* Ba3Zr2SnO9 [No. 65]: SevenNet-l3i5 (machine-learned potential) shear modulus (Hill average) 88.57 GPa, Young's modulus (Hill average) 221.2 GPa, Poisson's ratio (Hill average) 0.249, longitudinal speed of sound in a polycrystal 6.505 km/s, transverse speed of sound in a polycrystal 3.761 km/s, elastic Debye temperature 502.3 K
* Ta4NbMoC2N4 [No. 156]: DFT-PBE volume 11 Å³/atom
* ScPb2NbO6 [No. 25]: DFT-PBE formation energy -2.3 eV/atom
* ScSbSe2Te, 2D sheet: DFT-PBE (remark: without LO-TO splitting) highest zone-center phonon 251 cm-1
* RbTl2Bi [Fm-3m], on the lattice of KTl2Bi: DFT-PBE density of states within about 0.2 eV of the Fermi level 0.206 states/eV per atom, mean Fermi velocity 6.207 10⁵ m/s
* TaMoTe4 [No. 187]: r²SCAN+rVV10 (remark: doubtful: it includes the strain energy of another functional's geometry) formation energy -0.3 eV/atom
* rock-salt TaC [No. 225], ε_biax = -2.4% in the (001) plane, all other strains zero: DFT-PBE (remark: without LO-TO splitting) highest zone-center phonon 621 cm-1
* Ba2TiSnO6 [No. 123], +0.75% [100] uniaxial strain: DFT-PBEsol (remark: doubtful) electron effective mass 0.66 m_e
* ordered W0.875Mo0.125 [No. 115], +1.5% [110] uniaxial strain: DFT-r2SCAN calculated band gap 0.0 eV
* KSrCO3F [No. 187]: GW (G0W0 from PBE) calculated smallest direct gap 6.801 eV [expt.: optical gap 6.36 eV (single crystal, UV transmission cut-off wavelength)]
* InGaPAs [No. 8], +1.5% biaxial strain parallel to (001): PBE+D4 (remark: doubtful: the gap is so narrow that the bands may be crossed or inverted) calculated smallest direct gap 0.085 eV
* Ba2ZrSnO6 [No. 123]: rigid-ion Morse (force field) bulk modulus 167 GPa
* Mn4InAlB4 [No. 65], ferromagnetic (001) planes stacked antiferromagnetically: AM05 (remark: doubtful: it includes the strain energy of another functional's geometry) energy relative to the ferromagnetic start -5.85 meV per Mn atom
* TiSi [No. 65], +3% biaxial strain parallel to (001): LAK (remark: doubtful) energy relative to the unstrained cell 16.88 meV/atom
* ordered Hf0.5Zr0.5Se2 [No. 115], P = 2 GPa: DFT-PBEsol lattice constant a 4.543 Å, lattice constant c 6.566 Å, density 7.176 g/cm³, mean distance to the nearest neighbour 2.648 Å, shortest distance from Se to its first shell of neighbours 2.643 Å, longest distance from Se to its first shell of neighbours 3.304 Å
* KBe2BO3F2 [R32]: DFT (LDA) hole mass (harmonic mean over directions) 2.668 m_e
* Nb2SSeTe2 [P3m1]: rev-vdW-DF2 volume 23 Å³/atom
* BaEu3O4 [No. 221]: DFT-PBE bulk modulus 86 GPa
* MnFe6Co [No. 123]: DFT-PBE density of states within about 0.2 eV of the Fermi level 0.850 states/eV per atom, spin polarisation near the Fermi level 27.12 %, shear modulus (Hill average) 95.02 GPa, Young's modulus (Hill average) 245.1 GPa, elastic constant C11 274.1 GPa, elastic constant C12 150.7 GPa
* ordered WSe0.75Te1.25 [No. 156], +1.6% biaxial strain parallel to (0001): rev-vdW-DF2 volume 24 Å³/atom
* α-Ga2O3 [R-3c]: GFN1-xTB (tight binding) volume 10 Å³/atom [expt.: Ga2O3 (C2/m): volume 10.44 Å³/atom (273 K, diffraction)]
* InAlSeTe [No. 156], -0.8% biaxial strain parallel to (0001): DFT (LDA) calculated band gap 0.3 eV
* Sn4SiGe3N8 [No. 1]: DFT-PBEsol hole mass (harmonic mean over directions) 0.653 m_e
* HfV3O8 [No. 12]: DFT-PBEsol mean distance from the V site to its 6 nearest neighbours 1.933 Å